Simulation summary

## Rb2ZnGe in Cmcm, (010) surface, 15.7 Å thin film
PET-OMAD-S+D3(BJ) (machine-learned potential) results
specific surface energy: 0.61 J m-2

## hexagonal GaTe, substitutional phosphorus impurity at the gallium site (P_Ga), dopant: P, 6.25%
HSE06+D3(BJ) results
calculated largest gap near E_F: 0.805 eV
calculated occupied-unoccupied gap: 0.805 eV
measured: GaTe (P63/mmc): smallest direct gap 1.45 eV (film, optical transmission)

## paramontroseite VO2 in Pnma, substitutional calcium impurity at the vanadium site (Ca_V), 1 out of 8
GGA-PBEsol results
density of electronic states g(E) within roughly 0.4 eV on either side of the Fermi level: 0.412 states/eV per atom
spin polarisation in the vicinity of the Fermi level: 60.09 %
total spin moment m_s of the cell: 4.999 μ_B
maximum local spin moment: 0.965 μ_B

## NbCo2Al3 in P4/mmm
r²SCAN results
density of electronic states g(E) within roughly 0.4 eV on either side of the Fermi level: 0.505 states/eV per atom

## Sr2YSbO6 in R-3
r²SCAN results
a: 5.874 Å
length of lattice vector c: 14.16 Å

## ordered Cd0.75Hg0.25Te in P3m1, (11-20) surface, 6.9 Å thin film
GGA-PBEsol results
VBM depth below vacuum: 5.38 eV

## TlAsTe2 in R3m, neutral arsenic-on-tellurium antisite (As_Te) (site 1 of 2), supercell size: 28 atoms, reference: pure elements
HSE results
remark: doubtful: it includes the strain energy of another functional's geometry
formation energy: 0.87 eV

## Sc4RhPd2Au in R-3m
PET-OMAD-S (machine-learned potential) results
E_f: -0.90 eV/atom